Q: What does r²SCAN give for the (311) surface plane of half-Heusler VNiSb (remark: on the Ni side of (311), with the saddle 0.31 eV below the gas)?
A: The H2 dissociation barrier starting from the gas-phase molecule at the r2SCAN level is 0 eV.

Q: What does r²SCAN give for tetragonal KIr2B2 [I4/mmm]?
A: The B0 is 74 GPa.

Task: estimate the r²SCAN+rVV10 result for a neutral Te vacancy in RuTeSe [P213].
Answer: change in total supercell magnetisation on introducing a vacancy 0.00 μ_B

Q: What does r²SCAN give for rhombohedral LaAl(BO3)2 [R-3]?
A: The density is 4.46 g/cm^3, the decomposition energy ΔEd (compound minus competing phases) is 10 meV per atom and the atomisation energy per atom is 6.84 eV atom⁻¹.

Q: What does r²SCAN+rVV10 give for the (0001) surface plane of rhombohedral Pb3Ta2S4 [R-3m]?
A: The surface energy per unit area is 0.4 J/m².

Task: estimate the r²SCAN result for trigonal Na2La4Ge2Te3 [P-3m1].
Answer: shear modulus of elasticity 26 GPa and E 66 GPa

Q: What does r²SCAN+rVV10 give for NaAlSe2 [I4/mcm]?
A: The mean surface energy of the equilibrium morphology is 0.38 J/m², the dominant facet family's share of the equilibrium crystal shape (ECS) area is 36 %, the equilibrium crystal shape (ECS) flatness is 1, the elongation of the Wulff polyhedron is 2.74, the equilibrium morphology sphericity is 0.85 and the energy of formation of a 5 nm nanocrystal is -1.125 eV atom⁻¹.

Q: What does the study of doping limits (r²SCAN, against HSE06's band edges) give for tetragonal LiZn8Al21Te40 [P-4]?
A: The EF − EV at the p-type doping limit is 0.91 eV, the n-type pinning energy below the CBM is 0.99 eV and the doping limit (lesser of n-type and p-type) is 0.91 eV.

Q: What does r²SCAN give for the (0001) surface plane of trigonal Ni2Cu5Sn6Sb2 [P-3m1] (slab: large)?
A: The ΔE_S* (r2SCAN) is -0.01 eV.

Q: What does r²SCAN give for monoclinic Sr12GeAs3N4 [Pm]?
A: The B0 is 49 GPa.

Q: What does HSE06 give for AgSbSe [Pnma]?
A: The theoretical VBM–CBM gap is 0.6 eV.

Task: estimate the HSE06 result for triclinic calcium pyrovanadate (Ca2V2O7) [P-1].
Answer: theoretical VBM–CBM gap 4.6 eV
When it is measured, the band gap is 2.67 eV (powder, UV-visible absorption edge).

Q: What does the study of doping limits (r²SCAN+rVV10, against HSE06's band edges) give for rhombohedral ordered K2Sn1.5Ge0.5O3 [R3]?
A: The EF − EV at the p-type doping limit is -1.04 eV and the n-type pinning energy below the CBM is 0.00 eV.

Task: estimate the the RPA on parting layers (on PBEsol's orbitals, with r²SCAN+rVV10's spacing and relaxation) result for monoclinic LiVO2(OH)2 [C2].
Answer: exfoliation energy per unit area at the RPA level 26.4 meV Å⁻²

Task: estimate the r²SCAN+rVV10 result for monoclinic W3Se10 [C2].
Answer: density 6.88 g/cm^3, decomposition energy ΔEd (compound minus competing phases) 32 meV per atom and atomisation energy per atom 4.41 eV atom⁻¹

Task: estimate the r²SCAN+rVV10 result for orthorhombic CsZr8W60Bi8 [Cmmm].
Answer: ΔHf 0.0 eV atom⁻¹